Computed values

formula & space group & theory & calculated E_gap [eV] & experiment \\
\hline
orthorhombic Na3TlPd10Se12 & Amm2 & HSE06 & 1.00 & - \\
tetragonal NaInPb2 & P4/mmm & r²SCAN & 0.00 & - \\
orthorhombic Ca2Nb2O7 & Pna21 & r²SCAN & 3.32 & Ca2Nb2O7 (phase not stated): band gap 4.3 eV (powder) \\
trigonal Al2WSi2O3N4 & P3m1 & r²SCAN & 1.61 & - \\
tetragonal Li2O & I41/amd & DD-r2SCANH & 6.31 & Li2O (Fm-3m): band gap 8.0 eV (single crystal) \\
orthorhombic CsGaSb4 & Pnma & r²SCAN & 0.63 & - \\
rhombohedral Ti2Nb2C3Cl2 & R3m & vdW-DF3-opt2 & 0.00 & - \\
rhombohedral K2Ba4Zn5Sn29 & R3m & HSE06 & 0.09 & - \\
orthorhombic MgNi2O3 & Immm & r2SCAN+U & 3.72 & - \\
orthorhombic ZnGaAsS & Pmm2 & HSE06 & 1.18 & - \\
rhombohedral Pb5Cu2Se6 & R-3m & HSEsol & 0.36 & - \\
HfI2 & P63/mmc & HSE06+D3 & 0.89 & - \\
CsLiWO4 & I-4 & HSE06 & 6.21 & - \\
hexagonal HfBr2 & P63/mmc & HSE06+D3 & 1.12 & - \\
rhombohedral TiVO3 & R-3 & HSE06 & 1.38 & - \\
orthorhombic Mg4ThS6 & Cmcm & r²SCAN & 2.02 & - \\
Hg2GeTe4 & Pc & QSGW & 1.07 & Hg2GeTe4 (I-4): band gap 0.4 eV (polycrystal, Goldsmid-Sharp estimate from the measured Seebeck maximum) \\
monoclinic Al2Ge3O9 & C2/c & HSE06 & 4.40 & - \\
rhombohedral Pb2TeI2 & R-3m & DD-RSH-CAM with spin-orbit coupling & 1.28 & - \\
cubic BeCl2 & P213 & PBE0 & 6.58 & - \\
tetragonal NiSi3P4 & I-42m & DD-RSH-CAM & 0.74 & - \\
cubic CaIrP & P213 & HSE06 & 0.00 & - \\
rhombohedral GaGeSiP & R3m & r²SCAN & 1.09 & - \\
tetragonal BiMgAlS4 & P4/nnc & DD-r2SCANH with spin-orbit coupling & 1.66 & - \\
SnAs & Pnnm & r2SCAN+rVV10 & 0.00 & - \\
hexagonal LiBeSb & P63mc & HSE06 & 1.34 & - \\
orthorhombic LiLu2AgMg8S12 & F222 & r²SCAN & 2.84 & - \\
orthorhombic Zr3O3N2 & Cmcm & r²SCAN & 3.26 & - \\
tetragonal BeSiS3 & P-42m & r²SCAN & 2.65 & - \\
cubic Ga4GeSe4 & Pa-3 & HSEsol & 2.09 & - \\
Ir2Al3 & I4/mmm & vdW-DF-cx & 0.00 & - \\
monoclinic Pt2SnSiSe2 & P21 & HSE06 & 0.81 & - \\